Calculated properties

Q: What does r2SCAN+rVV10 give for CuSb2Xe4F20 (I-4)?
A: The heat of formation is -1.64 eV per atom.

Task: estimate the r2SCAN result for IrOs4Nb2Ta (Pmmm).
Answer: volume per atom 15.5 A^3/atom

Q: What does r2SCAN+rVV10 give for tr3-calcium disilicide?
A: The volume per atom is 22.2 A^3/atom.
Measurements on CaSi2 (P-3m1) find a volume of 22.25 Å³/atom (diffraction).

Q: What does r2SCAN give for barium cyanamide (I4/mcm)?
A: The heat of formation is -0.94 eV per atom.
When BaCN2 (phase not stated) is measured, the formation enthalpy is -63.6 kcal/mol, or -0.689 eV/atom (298 K).